| formula | symmetry | functional | result | experiment |
|---|---|---|---|---|
| rock-salt PbSe | - | WC | calculated band gap 0.16 eV | band gap = 0.27 eV (powder, diffuse reflectance) |
| AlB2As3 | I-4m2 | HSE06@PBE | calculated smallest direct gap 1.381 eV | - |